crystal & symmetry & theory & result & measured \\
\hline
Li$_2$Cd$_3$SiTe$_6$(001) & P1 & DFT-r2SCAN & surface energy 0.21 J/m2 & - \\
AlN & Fm$\bar{3}$m & DFT-r2SCAN & lattice thermal conductivity along a at 300 K by the Boltzmann equation in r2SCAN 75.43 W/(m K); lattice thermal conductivity along b at 300 K by the Boltzmann equation in r2SCAN 75.43 W/(m K); lattice thermal conductivity along c at 300 K by the Boltzmann equation in r2SCAN 75.43 W/(m K); free path beyond which half of the heat is carried at 300 K by the Boltzmann equation in r2SCAN 66.4 nm; mean lattice thermal conductivity with one isotope of each element at 300 K by the Boltzmann equation in r2SCAN 75.47 W/(m K); share of the heat-carrying phonons' scattering that is by four-phonon collisions at 300 K by the Boltzmann equation in r2SCAN 5.0 % & AlN (P63mc): thermal conductivity = 170 W/(m K) (manufacturer's data), thermal conductivity = 285 W/(m K) (295 K) \\
Hf(CN$_2$)$_2$ & Pbcn & r²SCAN+rVV10 & formation energy -0.64 eV/atom & - \\
pyrite-type MgTe$_2$ & - & QSGW with the vertex & band gap by QSGW with the vertex 2.21 eV; least direct gap by QSGW with the vertex 2.24 eV & - \\
BaGeSb$_2$ & I$\bar{4}$2d & HSE06+D3 & formation energy -0.50 eV/atom & - \\
LaNi5Ge2 & Immm & isotropic Eliashberg theory in r²SCAN & superconducting temperature by isotropic Eliashberg theory 0.0 K & - \\
TiO$_2$ & Pbcn & DFT-HSE06 & theoretical least direct gap 3.90 eV; density 4.34 g/cm³; energy above competing phases 36 meV/atom & TiO2 (anatase, I41/amd): smallest direct gap = 3.98 eV (experiment quoted from earlier work); TiO2 (phase not stated): density = 4.26 g/cm³ (theoretical density) \\
Gd$_8$Sc$_8$W$_7$TeO$_{48}$ & P1 & DFT-r2SCAN & formation energy -3.18 eV/atom & - \\